Calculated properties

NaBiCl₄ (sodium tetrachlorobismuthate) in C2/m, two-dimensional structure, 1L; HSEsol; theoretical lowest direct bandgap 3.933 eV
CSi3 in R3m, (11-20) surface, 6.6 Å film; Tersoff (force field); surface energy σ 1.41 J/m²
Al3P2As in Imm2, (010) surface, 11.7 Å film; DFT-PBE; VBM depth below vacuum 5.48 eV
Au₃In₂GaSb₂ in Pmm2; DFT-PBEsol (remark: doubtful: it includes the strain energy of another functional's geometry); ΔEf -0.03 eV/atom
WSTe in Pm; PBE+D3(BJ); ΔEf -0.37 eV/atom
PtCdPb in F4̄3m; DFT-PBE (remark: doubtful: it includes the strain energy of another functional's geometry); ΔEf -0.21 eV/atom
VNiSi in F-43m; PET-OMat-S (machine-learned potential) (remark: without LO-TO splitting); ω_max(Γ) 335 1/cm
YNbO4 in P2/c; revPBE; cell volume per atom 12.7 Å³/atom; vs experiment: YNbO4 (C2/c): volume = 12.22 Å³/atom (diffraction)
Ni4InSb in P-6m2; DFT-PBE; lowest optical-branch frequency at the BZ center (negative for an imaginary mode) 50.54 1/cm
ordered Cs₀.₅Rb₀.₅GaS₂(100) surface in C2, 10.6-Å-thick slab; DFT-PBE; VBM depth below vacuum 5.08 eV
Fe₄CoNi₂(0001) surface in R3̄m, 17.2-Å-thick slab; DFT-PBE; average distance from each atom to its closest neighbor 2.388 angstrom; film thickness t from the outermost nuclear positions 16.01 angstrom; shortest interatomic distance 2.313 angstrom
FeCo₂Ni₃Pd₂ in Pm; DFT-PBEsol; ρ 9.981 g cm⁻³; average distance from each atom to its closest neighbor 2.526 angstrom; a-axis lattice constant 5.093 angstrom; b 2.566 angstrom; c lattice constant 7.163 angstrom; β angle of the conventional unit cell 90.13 degrees